DFT results

GGA-PBE predicts that Pd4SiGe3 (Pm) (on the lattice of Ni4SiGe3) has a calculated E$_{g}$ of 0.00 eV. As measured, SrSnO3 (Pnma) has a band gap of 4.0 eV (approximate value). optB86b-vdW gives cubic SrSnO$_{3}$ a calculated E$_{g}$ of 1.24 eV. r2SCAN+rVV10 gives SnV2CGe2 (P3m1) a volume of 16.9 Å^3/atom. GGA-PBEsol predicts that CuAu-ordered GaInP$_{2}$ (+2.4% biaxial strain in the (001) plane, other dimensions held) has an average nearest-neighbour interatomic distance of 2.457 angstrom, a shortest bond length from P to its first coordination sphere of 2.424 angstrom and a longest center-to-vertex distance in the P coordination polyhedron of 2.558 angstrom. GGA-PBEsol gives HfNbN2 (P4/mmm) a DOS within ~0.2 eV of E$_{F}$ of 0.424 states/eV per atom and a ⟨v$_{F}$⟩ of 8.636 10⁵ m/s. LDA (VWN) predicts that ordered PtS0.5Se0.5Te (Pm, monoclinic) has a DOS within ~0.2 eV of E$_{F}$ of 0.329 states/eV per atom. HSE gives AgInCl4 (C2/m, no. 12) a calculated minimum direct band gap of 2.763 eV. As measured, Cd (P63/mmc) has a volume of 21.59 Å³/atom (diffraction). r²SCAN gives face-centered cubic Cd a volume of 21.8 Å^3/atom. MACE-MPA-0+D3(BJ) (machine-learned potential) gives HfZr$_{3}$O$_{8}$ (R$\bar{3}$m) (at 7.5 GPa) a volume of 10.8 Å^3/atom. PBE+D3(BJ) gives VW$_{2}$NbS$_{8}$ (P3m1) (+0.75% biaxial strain in the (0001) plane) a maximum spin magnetic moment on a single atom of 0.793 Bohr magnetons, a ΔE vs. the undeformed cell of 1.493 meV per atom and an average in-plane normal stress (+ tensile, − compressive) of 1.982 GPa. GGA-PBE predicts that CuBiO$_{2}$ (R$\bar{3}$m) (on the lattice of NaBiO2) (remark: doubtful) has a DOS within ~0.2 eV of E$_{F}$ of 0.162 states/eV per atom. DFT-LDA gives MnVN2Br2 (P-6m2) (+1.5% biaxial strain in the (0001) plane, other dimensions held) a magnetic moment of 0.87 μ_B/atom. GGA-PBE gives Ba$_{2}$TiTaO$_{6}$ (P4/mmm) a magnetic moment of 0.02 μ_B/atom. PET-OMAD-S (machine-learned potential) gives ZrMoN2 (P-3m1) (P-3m1 order with 8% unlike pairs) a Voigt–Reuss–Hill shear modulus of 140.3 GPa, a VRH Young's modulus of 360.9 GPa, a highest zone-center phonon frequency of the computed cell of 569.1 cm^-1, an energy relative to the P3m1 ordering of 2.703 meV per atom, a ν (Hill average) of 0.285 and an isotropic aggregate V$_{P}$ of 7.552 km/s. GGA-PBE gives Mo (Fm$\bar{3}$m) a DOS within ~0.2 eV of E$_{F}$ of 1.276 states/eV per atom and a ⟨v$_{F}$⟩ of 5.339 10⁵ m/s. PET-OMat-S (machine-learned potential) predicts that WCrB$_{8}$ (C2/m) (+1.6% biaxial strain in the (010) plane) has a volume of 8.3 Å^3/atom. GGA-PBE gives NaSr$_{2}$OsS$_{6}$ (Fm$\bar{3}$m) a volume of 23.4 Å^3/atom. SevenNet-0+D3(BJ) (machine-learned potential) gives Sb$_{4}$S$_{3}$Te$_{3}$ (C2/m) a lowest zone-center optical phonon frequency (negative if imaginary) of -89.00 cm^-1. GGA-PBE gives Hf5NiSb3 (P63/mcm) a maximum spin magnetic moment on a single atom of 0.000 Bohr magnetons. GGA-PBE predicts that InAl2NAs2 (Imm2) has a ΔE$_{f}$ of -0.28 eV/atom. HSE gives a sheet of GeSe2 (on the lattice of HfSe2) an electron affinity χ of 5.72 eV. SevenNet-0 (machine-learned potential) predicts that InAuO (P4/mmm) (remark: doubtful: it relaxed to a cell whose proportions differ from the given one's by over 8%) has a volume of 17.6 Å^3/atom. When TaC (Fm-3m) is measured, the volume is 11.04 Å³/atom (diffraction). GGA-PBE gives TaC (P6$_{3}$mc) a volume of 14.1 Å^3/atom. GGA-PBEsol gives ScHfMo$_{2}$Ga$_{2}$ (Amm2) a calculated E$_{g}$ of 0.00 eV.